Simulation summary

According to PBE0, barite-type PbSO4 has a volume per atom of 14 Å³ per atom.

At the vdW-DF3-opt2 level, cobalt bromide (CoBr2) [P-3m1, trigonal] shows a formation energy per atom of -0.3 eV atom⁻¹. In experiments on it, the formation enthalpy is -221 kJ/mol (hcp anion layers).

According to r2SCAN+D4, orthorhombic ZnGeN2 has a formation energy per atom of -0.4 eV atom⁻¹.

At the B3LYP level, rock-salt CaTe (structure relaxed with r2SCAN+rVV10) shows a theoretical band gap of 2.8 eV. Measurements on it find an optical gap of 4.1 eV.

According to MS2, YAB (YAl3(BO3)4) [R32, rhombohedral] has a formation energy per atom of -2.9 eV atom⁻¹.

According to r2SCAN0, hcp Gd [P6_3/mmc, hexagonal] has a volume per atom of 35 Å³ per atom. In the lab, it shows a volume of 33.10 Å³/atom (diffraction).

At the rVV10 level, GdScS3 [Pnma] shows a Gd spin moment of 6.88 Bohr magnetons.

At the B3LYP level, Li2Mo2O5(SeO3)2 [Pmn21] shows a formation energy per atom of -1.7 eV atom⁻¹.

At the LAK level, Bi7O5F11 [C2, monoclinic] shows a theoretical smallest direct gap of 4.52 eV. In experiments on Bi7O5F11 (C2), the band gap is 4.05 eV (UV-vis diffuse reflectance).

At the RPBE level, rubidium gold chloride (RbAuCl4) [C2/c, monoclinic] shows a volume per atom of 38 Å³ per atom. As measured, it has a volume of 29.33 Å³/atom (diffraction).

At the optB86b-vdW level, rock-salt YbS [Fm-3m, cubic] shows an elastic stiffness coefficient c33 of 187 GPa, an elastic stiffness coefficient c44 of 39.1 GPa and an elastic stiffness coefficient c66 of 39.1 GPa.

At the revPBE level, SbSeI [Pnma, orthorhombic] (remark: it relaxed far from the starting structure; without LO-TO splitting) shows a highest optical phonon frequency at Γ of 228 cm-1. Experimentally, SbSeI (Pnma) has a highest zone-centre phonon of 207 cm⁻¹ (film, Raman).

At the LAK level, CrB-type PrNi shows an a-axis lattice constant of 3.942 angstrom, a unit-cell edge length b of 11.059 angstrom and a lattice constant c of 4.359 angstrom. In the lab, it shows a = 3.831, b = 10.543, c = 4.369 Å (diffraction, on the paper's own axes).

According to vdW-DF2, beta-brass (CuZn) [Pm-3m, cubic] has an a-axis lattice constant of 3.070 angstrom. Measurements on it find a = 2.94 Å (β-brass, CsCl type, 298 K).

At the DFT (r2SCAN) level, europium boride (EuB6) [Pm-3m, cubic] shows a ν_iso of 0.206, an elastic stiffness coefficient c11 of 456 GPa, an elastic stiffness coefficient c12 of 10.2 GPa, an elastic stiffness coefficient c13 of 10.2 GPa, an elastic stiffness coefficient c33 of 456 GPa and an elastic stiffness coefficient c44 of 72.8 GPa. In the lab, it shows a C11 of 415 GPa (single crystal, 200 K, ultrasonic), a C12 of 42 GPa (single crystal, 200 K, ultrasonic) and a C44 of 60 GPa (single crystal, 200 K, ultrasonic).

According to vdW-DF-cx, Ca3Cr2Si3O12 [Ia-3d] (remark: in its own antiferromagnetic order) has a magnetic moment of 0.0 μB per atom.

At the r2SCAN, corrected for spin-orbit coupling level, Cs2In2(Te4O10)(TeO3)2 [P-1, triclinic] shows a formation energy per atom of -1.4 eV atom⁻¹.

According to vdW-DF2, orthorhombic Cs2SO4 has a volume per atom of 21 Å³ per atom. Experiment gives it a volume of 20.13 Å³/atom (diffraction).

At the vdW-DF-cx level, Cs3Nb2AsSe11 [Cc, monoclinic] shows a formation energy per atom of -0.8 eV atom⁻¹.

According to LAK, magnesium bromide (MgBr2) [P-3m1, trigonal] has a volume per atom of 27 Å³ per atom.

According to optB86b-vdW, pyrite-type NiSe2 has an a-axis lattice constant of 5.904 angstrom. Experiment gives it a = 5.96 Å (pyrite).

At the PBE+D3 level, potassium tantalum oxide (KTaO3) [Pm-3m, cubic] shows a volume per atom of 13 Å³ per atom. When KTaO3 (Pm-3m) is measured, the volume is 12.69 Å³/atom (298 K, diffraction).

According to hybrid DFT (HSE06), Pd2ZrIn [Fm-3m] has a formation energy per atom of -0.9 eV atom⁻¹.

At the optB86b-vdW level, chromium chloride (CrCl2) [Pnnm, orthorhombic] shows a formation energy per atom of -1.1 eV atom⁻¹. In experiments on it, the formation enthalpy is -94.56 kcal/mol (298 K).

According to optB86b-vdW, B33 ZrPd has a formation energy per atom of -0.7 eV atom⁻¹. In experiments on ZrPd (Cm), the formation enthalpy is -122.6 kJ/mol (high-temperature mixing calorimetry at 1400 K).

According to rev-vdW-DF2, PrScO3 [Pnma] has an a-axis lattice constant of 5.812 angstrom, a unit-cell edge length b of 8.044 angstrom and a lattice constant c of 5.611 angstrom. Experimentally, PrScO3 (Pnma) has a = 5.78, b = 8.024, c = 5.607 Å (orthorhombic perovskite, Pnma setting, powder X-ray diffraction, on the paper's own axes).

According to optB86b-vdW, potassium gold tin sulfide (K2Au2SnS4) [P-1, triclinic] has a volume per atom of 27 Å³ per atom. In the lab, it shows a volume of 26.85 Å³/atom (diffraction).

At the SCAN level, ferroelectric LiTaO3 shows a formation energy per atom of -2.9 eV atom⁻¹. When it is measured, the formation enthalpy is -1416 kJ/mol (rhombohedral, powder, 298 K, oxide melt solution calorimetry with thermochemical cycle).

According to DFT (r2SCAN), potassium chromium oxide (K2CrO4) [Pnma, orthorhombic] (structure relaxed with r2SCAN+rVV10) (remark: of the electrons alone, at long wavelengths) has a refractive index of 1.66 and a refractive index anisotropy (Δn) of 0.0173. In the lab, it shows a refractive index of 1.7261 (tarapacaite, at 589 nm).

According to PBE0, intermetallic NbIr [P4/mmm, tetragonal] has a bulk elastic modulus of 291 GPa. Experiment gives it a bulk modulus of 301 GPa (CuAu type).

At the revPBE+D3 level, copper phosphide (CuP2) [P2_1/c, monoclinic] shows a formation energy per atom of -0.1 eV atom⁻¹. When it is measured, the formation enthalpy is -121 kJ/mol (298 K).

According to LAK, B20 RuGe [P2_13, cubic] has a volume per atom of 15 Å³ per atom.